DFT results

Calculations on rhombohedral Al1 Mg1 Y4 Zn2 (R-3m) with SG4 yield a density of states within about 0.2 eV of the Fermi level of 0.986 states/eV per atom.

Calculations on hexagonal Sn1 Ti1 (P6/mmm) with PBEsol+SOC yield a density of states within about 0.2 eV of the Fermi level of 1.110 states/eV per atom, a largest spin moment on one atom of 0.131 μB and a largest orbital moment on one atom, in size of 0.003 μB.

With mTASK, we obtain for tetragonal Ca1 Ni1 P2 Pd1 (I-4m2) a density of states within about 0.2 eV of the Fermi level of 0.391 states/eV per atom.

With r²SCAN, we obtain for tetragonal Co4 Fe1 (I4/m) a density of states within about 0.2 eV of the Fermi level of 0.680 states/eV per atom, a spin polarisation near the Fermi level of -62.30 % and a largest spin moment on one atom of 2.907 μB.

With WC, we obtain for monoclinic Ni3 Ti2 (C2/m) a density of states within about 0.2 eV of the Fermi level of 0.938 states/eV per atom.

Calculations on cubic Au1 Ga1 Mg1 (F-43m) with r²SCAN yield a density of states within about 0.2 eV of the Fermi level of 0.373 states/eV per atom and a mean Fermi velocity of 10.69 10⁵ m/s.

With rSCAN, we obtain for cubic Fe1 O3 Pb1 (Pm-3m) a density of states within about 0.2 eV of the Fermi level of 0.184 states/eV per atom, a spin polarisation near the Fermi level of 19.58 % and a largest spin moment on one atom of 3.340 μB. As measured, Fe1 O3 Pb1 (charge-ordered orthorhombic perovskite superstructure, Cmcm) has an ordered moment of 3.8 μB (for Fe, 2 K, neutron powder diffraction).

With GGA-PBEsol, we obtain for orthorhombic B4 Rh2 Ta1 (Immm) (under uniaxial strain of +1.5% in the [001] direction, other dimensions fixed) a density of states within about 0.2 eV of the Fermi level of 0.223 states/eV per atom, an energy relative to the unstrained cell of 3.679 meV/atom and a uniaxial stress, positive in tension of 8.263 GPa.